Computed values

According to DFT-PBEsol, SnCuLa3Se7 (space group P6_3, hexagonal) (uniaxial strain ∥ [11-20]: -3%) has an atomic volume of 25.1 Å³/atom. At the DFT (r2SCAN) level, InHg2CuSe4 (space group I-42m, tetragonal) shows an atomic volume of 27.0 Å³/atom. According to rev-vdW-DF2, Sc2GeS (space group R-3m, rhombohedral) has an atomic volume of 19.1 Å³/atom. According to LC-ωPBE+SOC, In2O3 (space group P63/mmc) (at 6 GPa) has an atomic volume of 12.7 Å³/atom. In experiments on In2O3 (R-3c) at ambient pressure, the volume is 12.61 Å³/atom (diffraction). At the DFT-PBEsol level, Cs2TaF4 (space group Fmmm) (remark: doubtful: it relaxed to a cell whose proportions differ from the given one's by over 8%) shows an atomic volume of 19.6 Å³/atom. According to DFT (r2SCAN), PNSe (space group I2_12_12_1, orthorhombic) has an atomic volume of 19.7 Å³/atom. At the GAM level, PtNiSi (space group P42/mmc) shows an atomic volume of 14.1 Å³/atom. According to DFT-PBEsol, Co2TaSi3 (space group P-4m2) has an atomic volume of 13.7 Å³/atom. At the MACE-MPA-0+D3(BJ) (machine-learned potential) level, PS2 (space group C2, monoclinic) shows an atomic volume of 23.6 Å³/atom. According to optB88-vdW, V2NbC (space group Cmcm, orthorhombic) has an atomic volume of 12.0 Å³/atom. According to DFT (r2SCAN), ordered Ga0.5In0.5F2 (space group C2/c, monoclinic) has an atomic volume of 14.2 Å³/atom. At the DFT-PBEsol level, Mg6Se2TeS3 (space group P1) shows an atomic volume of 25.3 Å³/atom. According to optB88-vdW, SrZnAg (space group P-6m2) has an atomic volume of 26.4 Å³/atom. According to r²SCAN+D3(BJ), Ga2Te5 (space group Cmc21) has an atomic volume of 32.4 Å³/atom. According to PET-OMat-S (machine-learned potential), chalcostibite CuSbS2 (space group Pnma, orthorhombic) (at 2 GPa) has an atomic volume of 20.5 Å³/atom. Experiment gives CuSbS2 (Pnma) at ambient pressure a volume of 20.69 Å³/atom (diffraction). At the MACE-MPA-0 (machine-learned potential) level, AuCu (space group I41/amd) shows an atomic volume of 15.3 Å³/atom. Experiment gives AuCu (P4/mmm) a volume of 14.39 Å³/atom (diffraction). According to r²SCAN+D3(BJ)-ATM, Cu3SrBa2O6 (space group C2/m, monoclinic) has an atomic volume of 14.3 Å³/atom. At the DFT-PBEsol level, TaTiMg2N4 (space group P2/m, monoclinic) shows an atomic volume of 10.0 Å³/atom. At the DFT-PBEsol level, Ba3CaSn2Bi2 (space group Fmmm) shows an atomic volume of 34.0 Å³/atom. According to N12, Sn6STe5 (space group P-3m1, trigonal) has an atomic volume of 30.1 Å³/atom. According to WC, Hg2MgSSe2 (space group P3m1, trigonal) has an atomic volume of 21.1 Å³/atom. At the AM05 level, B20 NiSi (space group P2_13, cubic) (uniaxial strain ∥ [001]: +2.4%) shows an atomic volume of 11.1 Å³/atom. Measurements on unstrained NiSi (Pnma) find a volume of 12.09 Å³/atom (diffraction). According to DFT (r2SCAN), diamond-cubic Ge (space group Fd-3m) (at 3 GPa) has an atomic volume of 22.0 Å³/atom. As measured, Ge (Fd-3m) at ambient pressure has a volume of 22.63 Å³/atom (298 K, diffraction). At the DFT-PBEsol level, MgK2ZnH2F4 (space group I4/mmm) shows an atomic volume of 13.1 Å³/atom. At the DFT-PBEsol level, PbSiO4 (space group P222_1, orthorhombic) shows an atomic volume of 18.0 Å³/atom. According to PET-OMAD-S (machine-learned potential), rock-salt CdS (space group Fm-3m) has an atomic volume of 19.7 Å³/atom. In the lab, CdS (F-43m) shows a volume of 24.81 Å³/atom (diffraction). At the DFT (r2SCAN) level, ZnNiPdCa2 (space group Imm2, orthorhombic) (biaxially strained by -1.5% in the (001) plane) shows an atomic volume of 19.8 Å³/atom. According to DFT (r2SCAN), InSc2Y2N5 (space group R3m, rhombohedral) has an atomic volume of 12.9 Å³/atom. At the DFT-PBEsol level, Mn2CaAs2 (space group P-3m1, trigonal) (biaxially strained by +3% in the (0001) plane) (remark: not the ground state) shows an atomic volume of 18.8 Å³/atom. According to DFT (LDA), ZrY3O (space group Pm-3m, cubic) has an atomic volume of 20.9 Å³/atom. According to CAM-B3LYP+SOC, Al3GaSb2Bi2 (space group Fmm2, orthorhombic) (uniaxial strain ∥ [010]: -2%) has an atomic volume of 30.1 Å³/atom. According to DFT (r2SCAN), GaAl3N4 (space group P-43m) has an atomic volume of 10.7 Å³/atom.